First-principles data

HSE06 run on N3ScW [No. 11], (010) slab, 5.2-Å-thick slab finished: calculated direct band gap = 2.187 eV
LDA run on Ba2Pd4AuSn3 [P-4m2], neutral Au vacancy, 40-atom cell, from the pure elements (remark: doubtful: it includes the strain energy of another functional's geometry) finished: E_f = 1.3 eV
PBEsol+DMFT run on Te2V [No. 164] finished: max. long-lived d moment (PM state) = 1.219 Bohr magnetons, maximum short-time (τ = 0) d-shell moment = 2.202 Bohr magnetons
r²SCAN+rVV10+SOC run on CaSb3 [C2/m], neutral Sb interstitial, 32-atom cell finished: electronic density of states near the Fermi level (within about 0.4 eV) = 0.268 states/eV per atom
WC run on Cl6Rb2Te [No. 87], (101) slab, 11.8-Å-thick slab finished: calculated band gap = 2.8 eV; vs experiment: bulk Cl6Rb2Te (Fm-3m): optical gap 2.38 eV (300 K, diffuse reflectance)
HSE06 run on Nb2Si [No. 140], (100) slab, 12.3-Å-thick slab finished: E_vac − EF = 3.5 eV
HSE06 run on Au5Ca4Si3 [No. 8] finished: electronic density of states near the Fermi level (within about 0.4 eV) = 0.254 states/eV per atom
SOGGA run on AlGa2Y6 [No. 189], neutral missing Y atom (12-fold site), pure-element reservoirs, 27-atom supercell (remark: doubtful: it includes the strain energy of another functional's geometry) finished: E_f = 1.7 eV
optPBE-vdW run on Ni7GaP2 [I4/mmm], (100) surface, 3.6 Å film finished: E_vac − EF = 4.9 eV
HSE06 run on Al2AsGa4N2P3 [No. 1] finished: calculated band gap = 0.7 eV
PBEsol run on BaCuCrTeS2 [P21/m] (remark: doubtful: the gap is so narrow that the bands may be inverted) finished: effective mass of electrons = 0.57 m0
PBEsol run on AlAsIn3N3 [No. 6], Te substitutional on As, 1 of 4 replaced finished: substitution energy E_sub = 0.5 eV
LDA run on ordered RbAuSe0.5Te0.5 [No. 38], (010) slab, 14.0-Å-thick slab (remark: doubtful: the cells may differ in a second way, such as a distortion that only some of them made, so their differences needn't come from the stated change) finished: VBM depth below vacuum = 4.6 eV
PBEsol run on ordered Cu2Zn0.5Cd0.5GeSSe3 [No. 8] finished: formation energy per atom = -0.4 eV atom⁻¹
LDA run on ordered Ba0.5Sr0.5MgSi [No. 99], neutral Sr-on-Mg antisite, pure-element reservoirs, 24-atom supercell (remark: doubtful: it includes the strain energy of another functional's geometry) finished: E_f = 0.5 eV
r²SCAN run on GaKPo2 [No. 140], (101) slab, 8.2-Å-thick slab finished: electron affinity = 3.4 eV